Computed values

Compound & Space group & Functional & Rigidity modulus [GPa] & Elastic modulus [GPa] & observed \\
\hline
Gd2RhTl8 & P4/mmm & r2SCAN & 23.6 & 62 & - \\
CrB-type CaSi & - & r2SCAN & 42 & 101 & - \\
CuLuSn & P6$_{3}$mc & r2SCAN & 61.2 & 149 & - \\
NaN3 & C2/m & r²SCAN+rVV10 & 13 & 33 & - \\
Cu$_{2}$NiO$_{4}$Ti & P2/m & r²SCAN+U & 53 & 142 & - \\
SmSiO₂N & P4/mmm, tetragonal & PBE & 166 & 403 & - \\
Tl3VS4 & I-43m & r²SCAN+rVV10 & 9 & 24 & - \\
BIr$_{2}$Sm & P6$_{2}$22 & PBE & 38 & 107 & - \\
Cu$_{2}$NaO$_{4}$Y & Cmmm & r²SCAN+rVV10 & 68 & 172 & - \\
LaRu2P2 & I4/mmm & r2SCAN & 69 & 174 & - \\
BPbYb$_{3}$ & Pm$\bar{3}$m & r2SCAN & 32.7 & 80 & - \\
reidite (ZrSiO4) & I41/a & PBE & 100 & 261 & ZrSiO4 (zircon, I41/amd): shear modulus = 98.5 GPa (293 K, resonant ultrasound spectroscopy), Young's modulus = 207 GPa (ceramic, 5-15% porosity) \\
FeSiW & Pnma & r2SCAN & 132 & 334 & - \\
Ni3TeO6 & R3 & r²SCAN+U & 86 & 224 & - \\
Li₂Eu₂SbAs & No. 11 & r2SCAN & 31 & 74 & - \\
F$_{2}$Pd & I4$_{1}$/amd & r2SCAN & 21.9 & 59 & - \\
A15 Cr$_{3}$Si & - & r2SCAN & 160 & 352 & shear modulus = 137 GPa, Young's modulus = 350 GPa \\
AlPd$_{3}$Zn$_{2}$ & P4/mmm & r2SCAN & 37 & 103 & - \\
LiYTl & P63/mmc & r2SCAN & 37.4 & 90 & - \\
Pd7Ag2Hg3Te4 & P2/m & r²SCAN+rVV10 & 25 & 69 & - \\
C$_{3}$NYZr$_{3}$ & P4/mmm & r2SCAN & 160.9 & 384 & - \\
GdH$_{2}$Rh & P4/mmm & r2SCAN & 35 & 95 & - \\
O$_{4}$PtSn & I4$_{1}$md & r2SCAN & 86.3 & 230 & - \\
Na2O2 & P-62m & r²SCAN+rVV10 & 36 & 91 & - \\
K$_{3}$LiO$_{6}$Pb$_{2}$ & C2/m & r²SCAN+rVV10 & 40.4 & 104 & - \\
titanite-type CaO$_{5}$Si$_{2}$ & C2/c & PBE & 76.3 & 198 & - \\
LiCo2Ge & Fm-3m & r2SCAN & 111 & 275 & - \\
Au$_{5}$Gd$_{2}$Mg$_{3}$ & R$\bar{3}$m & r²SCAN+rVV10 & 27.1 & 73.6 & - \\
elpasolite Cs2LiLaCl6 & Fm-3m & r²SCAN+rVV10 & 12.4 & 32 & - \\
BiCsSr & P4/nmm & r²SCAN+rVV10 & 6.8 & 17.9 & - \\
CaTc2 & P63/mmc & r2SCAN & 22 & 64 & - \\
Au$_{2}$MgO$_{6}$ & P$\bar{3}$1m & r²SCAN+rVV10 & 38 & 95 & - \\